Calculated properties

Calculations on InAlAsSb (Pmm2) (-1.2% uniaxial strain along [010]) with DFT-PBEsol yield a volume of 28 Å³/atom.

With DFT-PBEsol, we obtain for GeO<sub>6</sub>SiSn (P312, #149) a volume of 10 Å³/atom.

With DFT (r2SCAN), we obtain for TaV<sub>4</sub> (I4/m, #87) a volume of 14 Å³/atom.

With DFT (LDA), we obtain for COTa<sub>2</sub> (P3m1, #156) a volume of 13 Å³/atom.

With HSE03, we obtain for BGa<sub>3</sub>InSb<sub>5</sub> (R3m, #160) a volume of 28 Å³/atom.

Calculations on In<sub>3</sub>LaPt (I4mm, #107) with hybrid DFT (HSE06) yield a volume of 25 Å³/atom.

Calculations on B<sub>2</sub>CO (I-42d, #122) (at 2.5 gigapascals) with DFT-PBEsol yield a volume of 6 Å³/atom.

With DFT-PBEsol, we obtain for AgB<sub>2</sub>Ti<sub>2</sub> (Cmmm, #65) a volume of 12 Å³/atom.

Calculations on AgCuMgSe<sub>4</sub>Si (I-4, #82) with SCAN0 yield a volume of 23 Å³/atom.

With DFT-PBEsol, we obtain for Al<sub>2</sub>GaPSb<sub>2</sub> (P3m1, #156) ((0001) biaxial strain, ε = +2.4%) a volume of 27 Å³/atom.

With rVV10, we obtain for ClHNa<sub>2</sub>O (P4mm, #99) a volume of 15 Å³/atom.

Calculations on Ge<sub>4</sub>SiSn<sub>5</sub> (Imm2, #44) with PET-OMat-S (machine-learned potential) yield a volume of 29 Å³/atom.

With hybrid DFT (HSE06), we obtain for Cd<sub>3</sub>Mg<sub>2</sub>Te<sub>5</sub> (R3m, #160) ((10-10) biaxial strain, ε = -3%) a volume of 34 Å³/atom.

As measured, O4PbSr2 (Pbam) has a volume of 15.47 Å³/atom (diffraction). With revPBE0, we obtain for O<sub>4</sub>PbSr<sub>2</sub> (P2<sub>1</sub>/m, #11) a volume of 19 Å³/atom.

Calculations on Ag<sub>2</sub>Au<sub>4</sub>CdZn (I4/mmm, #139) with PET-MAD-S 1.6 (machine-learned potential) yield a volume of 17 Å³/atom.

With DFT (r2SCAN), we obtain for Ca<sub>2</sub>Rh<sub>3</sub>Zn (R-3m, #166) a volume of 18 Å³/atom.

With Hartree-Fock, we obtain for AgInMnS<sub>3</sub> (P1, #1) ((001) biaxial strain, ε = +2%) a volume of 28 Å³/atom.

With DFT-PBEsol, we obtain for AlInN<sub>4</sub>Sc<sub>2</sub> (Cmmm, #65) a volume of 11 Å³/atom.

Measurements on AuCu3 (Pm-3m) find a volume of 13.08 Å³/atom (diffraction). Calculations on AuCu3 (I4/mmm) with AM05 yield a volume of 13 Å³/atom.

Experiment gives unstrained PtSn (P63/mmc) a volume of 19.91 Å³/atom (diffraction). With PET-OMAD-S (machine-learned potential), we obtain for NiAs-type PtSn (P6<sub>3</sub>/mmc, #194) ((11-20) biaxial strain, ε = +1.6%) a volume of 20 Å³/atom.

With DFT-PBEsol, we obtain for Ag<sub>3</sub>In<sub>2</sub>Ni (P2/m, #10) a volume of 17 Å³/atom.

Calculations on Hf2WAl3 (R-3m) (-1.5% uniaxial strain along [0001]) with hybrid DFT (HSE06) yield a volume of 17 Å³/atom.

Calculations on AlGaSb<sub>2</sub> (P3m1, #156) (ε_[0001] = -1%, uniaxial) with DFT (r2SCAN) yield a volume of 29 Å³/atom.

Calculations on AuIn<sub>2</sub>Ir (Fm-3m, #225) with TPSS yield a volume of 18 Å³/atom.